Simulation summary

- SnCu$_{2}$Te$_{3}$ (#44), neutral Cu vacancy (VCu): r2SCAN+rVV10 change in net spin moment caused by a single vacancy 0.00 μB
- monoclinic Nb$_{6}$C$_{5}$: r2SCAN rigidity modulus 176 GPa, elastic modulus (E) 435 GPa
- CaRbAs (#129): r2SCAN average volume per atom 35.0 Å³ per atom
- VW7S16 (P-6m2): HSE06+D3 mass density 7.73 g/cc, E$_{hull}$ (compound itself excluded from the hull) 27 meV/atom
- calcium magnesium orthosilicate olivine, neutral O vacancy (VO), oxygen chemical potential at its upper limit: r2SCAN formation enthalpy 6.24 eV
- MnPdGe (P-62m), (20-21) surface: r2SCAN surface energy σ 1.14 J/m2
- Y$_{3}$Cu$_{4}$W$_{8}$O$_{32}$As (#5): HSEsol average volume per atom 12.0 Å³ per atom
- Ga$_{3}$Ba$_{4}$Si (001) surface (#25): r2SCAN non-dissociative NH$_{3}$ adsorption energy with the r2SCAN functional -0.45 eV
- Ag$_{2}$TeS$_{3}$ (11$\bar{2}$) surface (#9): r2SCAN+rVV10 surface energy σ 0.44 J/m2
- Zn$_{2}$MgAs$_{2}$ (#164): B3LYP computed min. direct gap 1.55 eV, mass density 5.04 g/cc, E$_{hull}$ (compound itself excluded from the hull) 50 meV/atom
- beta-GaO(OH) (Pmn21): r2SCAN+rVV10 mass density 5.47 g/cc, E$_{hull}$ (compound itself excluded from the hull) 10 meV/atom, atomization energy per atom 4.54 eV per atom; vs experiment: GaO(OH) (orthorhombic, Pnma): density 5.2 g/cm³
- La3Ni2Ga2 (Pbcm): r2SCAN rigidity modulus 27 GPa, elastic modulus (E) 72 GPa
- Pr7TiNi8Bi8 (F-43m): r2SCAN mass density 9.24 g/cc, E$_{hull}$ (compound itself excluded from the hull) 138 meV/atom, electronic density of states at the Fermi level N(E$_{F}$) 0.24 per eV per atom
- BaTi4O9 (Pmmn): r2SCAN Wulff shape elongation 1.06, flatness of the equilibrium crystal shape 1.41, proportion of the equilibrium particle surface occupied by the dominant facet type 42 %, average surface energy γ$_{avg}$ of the Wulff particle 0.828 J/m2, E$_{form}$ (5 nm NP) -3.280 eV per atom, sphericity of the equilibrium crystal shape 0.85
- Ag$_{2}$Tl$_{2}$GeTe$_{4}$ (001) surface (#72): r2SCAN+rVV10 surface energy σ 0.30 J/m2
- SnTi$_{16}$Pb$_{7}$O$_{48}$ (#12): B3LYP computed VBM–CBM gap 2.53 eV
- Pt$_{4}$Y$_{2}$Tm$_{3}$ (#14): r2SCAN E$_{f}$ -1.31 eV per atom
- InSb$_{2}$Se (#123): r2SCAN+rVV10 E$_{f}$ -0.21 eV per atom
- CeNaRb$_{2}$Br$_{6}$ (#225): r2SCAN+rVV10 E$_{f}$ -2.00 eV per atom
- HgGd$_{2}$O$_{4}$ (#12): r2SCAN+rVV10 rigidity modulus 49 GPa, elastic modulus (E) 130 GPa
- ZrTa3N6 (P21/m): PBEsol bulk modulus B 298 GPa
- WN2 (P6422), temperature: 300: PET-MAD, anharmonic (SCPH), at 300 K, on a structure that the potential relaxed and DFT didn't SCPH atomic volume at 300 K using a machine learning interatomic potential 20.68 Å³ per atom; vs experiment: WN2 (R-3m): volume 13.18 Å³/atom (diffraction)
- LaAl2Ge2 (P-3m1): r2SCAN average volume per atom 22.5 Å³ per atom; vs experiment: volume 22.43 Å³/atom (diffraction)
- ZrMn4Al8 (I4/mmm), (001) surface: r2SCAN surface energy σ 1.75 J/m2